Computed values

SnGeSeTe (#160), substitutional antimony on the tellurium site (SbTe), sublattice concentration 1/7 by PBE -> lattice constant a 4.219 Å, lattice constant c 21.93 Å, mean distance from the doped site to its 3 nearest neighbours 2.801 Å, change in volume per atom -1.861 %
CoNi2S4 (#141), substitutional bismuth on the cobalt site (BiCo), sublattice concentration 1/4 by PBE -> lattice constant a 6.790 Å, lattice constant c 9.752 Å, mean distance from the doped site to its 4 nearest neighbours 2.595 Å, change in volume per atom 8.677 %
GeSiO4 (#4) by PBEsol -> lattice constant a 4.985 Å, lattice constant b 5.024 Å, lattice constant c 7.035 Å
ZnGeN2 (#160) by PBE -> lattice constant a 3.223 Å, lattice constant c 15.97 Å
rutile SnO2 (P42/mnm) by PBE -> lattice constant a 4.832 Å, lattice constant c 3.243 Å, density 6.611 g/cm³, mean distance to the nearest neighbour 2.092 Å, shortest distance between two atoms 2.092 Å; vs measured: a = 4.718, c = 3.161 Å (cassiterite), density 6.8 g/cm³ (cassiterite, natural mineral, specific gravity)
LiNbO3, (0001) film, thickness ≈ 9 Å by LDA -> lattice constant a 5.148 Å, mean distance to the nearest neighbour 1.904 Å, height between the outermost atoms 7.598 Å
CrBr3 (R-3) by r²SCAN+rVV10 -> lattice constant a 6.327 Å, lattice constant c 18.32 Å, density 4.575 g/cm³, mean distance to the nearest neighbour 2.503 Å, mean spacing of the layers 6.108 Å; vs measured: a = 6.26, c = 18.2 Å (BiI3 type, rhombohedral, hexagonal axes), density 4.68 g/cm³ (hexagonal, 298 K)
NaHfGa8 (#12) by PBEsol -> lattice constant a 13.06 Å, lattice constant b 4.494 Å, lattice constant c 6.867 Å, density 6.688 g/cm³, mean distance to the nearest neighbour 2.689 Å, β of the conventional cell 110.7 °
CdHgBr4 (#115), ε_biaxial = +2%, strain plane (001) by PBE+D3(BJ) -> lattice constant a 4.257 Å, lattice constant c 11.05 Å
Mg3Zn2O5 (#166), substitutional nitrogen on the oxygen site (NO) (site 3 of 3), sublattice concentration 1/20 by PBEsol -> lattice constant a 3.000 Å, lattice constant c 36.66 Å, mean distance from the doped site to its 6 nearest neighbours 2.113 Å, change in volume per atom 0.339 %
HfZrO4 (P21/c) by LDA -> lattice constant a 5.769 Å, lattice constant b 4.798 Å, lattice constant c 5.768 Å, density 7.513 g/cm³, mean distance to the nearest neighbour 2.065 Å, β of the conventional cell 112.5 °
InGaAl4N6 (Cm), S substituting for N (site 5 of 6), 5.56% S by PBE -> lattice constant a 12.01 Å, lattice constant b 3.230 Å, lattice constant c 7.764 Å, mean distance from the doped site to its 4 nearest neighbours 2.326 Å, change in volume per atom 4.050 %
SnSi5C3Ge3 (P3m1) by PBE -> lattice constant a 3.597 Å, lattice constant c 17.95 Å
Fe7Pd (Im-3m) by PBE -> lattice constant a 5.822 Å, density 8.371 g/cm³, mean distance to the nearest neighbour 2.521 Å, mean distance from Pd to its 8 nearest neighbours 2.521 Å
Mg3Zr3Tl2 (Amm2) by LDA -> lattice constant a 4.899 Å, lattice constant b 6.450 Å, lattice constant c 10.65 Å
TiPN3 (#38), substitutional iron on the titanium site (FeTi), sublattice concentration 1/6 by r2SCAN -> lattice constant a 2.799 Å, lattice constant b 5.287 Å, lattice constant c 8.533 Å, mean distance from the doped site to its 5 nearest neighbours 1.951 Å, change in volume per atom -0.729 %
HfZr5N6 (#12) by PBEsol -> lattice constant a 5.565 Å, lattice constant b 9.644 Å, lattice constant c 5.563 Å, density 8.478 g/cm³, mean distance to the nearest neighbour 2.251 Å, β of the conventional cell 109.5 °
PbCdTe2 (#166), substitutional bromine on the tellurium site (BrTe), sublattice concentration 1/14 by PBEsol -> lattice constant a 4.423 Å, lattice constant c 21.17 Å, mean distance from the doped site to its 6 nearest neighbours 3.212 Å, change in volume per atom 0.622 %
GaAlN2 (Cm), Sn substituting for Al (site 2 of 3), 11.1% Sn by PBEsol -> lattice constant a 11.70 Å, lattice constant b 3.174 Å, lattice constant c 7.538 Å, mean distance from the doped site to its 4 nearest neighbours 2.114 Å, change in volume per atom 3.121 %
InGaAlAs3 (Cm) by PBE -> lattice constant a 13.79 Å, lattice constant b 4.159 Å, lattice constant c 5.889 Å, density 4.743 g/cm³, mean distance to the nearest neighbour 2.511 Å, β of the conventional cell 115.2 °
NaNdS2 (#166) by PBE -> lattice constant a 4.130 Å, lattice constant c 19.89 Å, density 3.922 g/cm³, mean distance to the nearest neighbour 2.867 Å, shortest distance between two atoms 2.828 Å; vs measured: a = 4.089, c = 20.024 Å (powder, diffraction)
Mg3SbBi (P3m1), In substituting for Mg (next to 3 Bi and 3 Sb), under -0.8% of biaxial strain in the (0001) plane, 1 in 18 by PBEsol -> lattice constant a 4.566 Å, lattice constant c 7.337 Å, mean distance from the doped site to its 6 nearest neighbours 3.170 Å, change in volume per atom 0.649 %
ZrTiN2 (R-3m), Sn substituting for Ti, 1 in 7 by PBE -> lattice constant a 3.170 Å, lattice constant c 15.40 Å, mean distance from the doped site to its 6 nearest neighbours 2.213 Å, change in volume per atom 2.542 %
W2MoC3 (#187) by r2SCAN -> lattice constant a 2.916 Å, lattice constant c 8.504 Å